HSE06 predicts that SrTaF7 in P21/m has a calculated least direct gap of 7.98 eV.
PBE gives PdSiU in Pnma a density of 11.07 g/cm³, an energy above competing phases of 96 meV/atom, a cohesive energy of 5.34 eV/atom and a states at Fermi level of 1.67 per eV per atom.
r2SCAN gives LiSi in I41/a a shear modulus of 41 GPa and a Young's modulus of 98 GPa.
PBE predicts that Ba3Bi12Pd2 in I4/mmm has a formation energy of -0.36 eV per atom.
a learned potential, on a structure that the potential relaxed and DFT didn't predicts that Li4O5Sb in P-1 has a volume by a learned potential, on a structure that it relaxed and DFT didn't of 9.23 Å³ per atom and an energy above rivals by a learned potential, on a structure that it relaxed and DFT didn't of 76 meV per atom.
PBE gives MnSe in P4/nmm a density of 5.12 g/cm³, a cohesive energy of 3.67 eV/atom and a states at Fermi level of 0.25 per eV per atom. When MnSe (Fm-3m) is measured, the density is 5.55 g/cm³ (288 K) and the cohesive energy is 680 kJ/mol (heats of formation).
r2SCAN+U+rVV10 predicts that Tl3MoCl5 in Aem2 has a largest atomic moment of 2.63 μB, a magnetisation of 0.00 T and a lead of parallel spins over the best other order of -164.7 meV per magnetic atom.
r2SCAN+U predicts that FeHO4V in P21/c has a volume of 9.7 Å³ per atom.
PBE predicts that ordered Cs0.5Rb0.5Au in Pmmn has a density of 5.27 g/cm³ and a cohesive energy of 2.18 eV/atom.
r2SCAN+rVV10 gives As2BaCdMg in I-4m2 a density of 5.47 g/cm³, an energy above competing phases of 40 meV/atom and a cohesive energy of 3.24 eV/atom.
HSE06 gives CuLi5N2 in P6/mmm a calculated least direct gap of 1.96 eV and a density of 2.45 g/cm³.
HSE06 gives AsBeNa in P4/nmm a calculated least direct gap of 2.02 eV, a density of 3.43 g/cm³ and an energy above competing phases of 16 meV/atom. Measurements on AsBeNa (Ni2In type, P63/mmc) find a density of 3.16 g/cm³ (directly measured density).
r2SCAN+U gives Cl2FKMn in P4/mmm a calculated band gap of 4.65 eV.
PBE gives TiPt2 in P6422 a net magnetic moment of 0.00 μB per atom.
r2SCAN gives cubic O2U a formation energy of -3.67 eV per atom. Measurements on it find a formation enthalpy of -1085 kJ/mol (298 K).
r2SCAN gives URhGa5 in P4/mmm a calculated band gap of 0.00 eV.